[PBE] galena (PbS) (Fm-3m), +0.75% strain applied along the [001] axis: volume = 27.6 A^3/atom [experiment: unstrained PbS (Fm-3m): volume = 25.98 Å³/atom (200 K, diffraction)]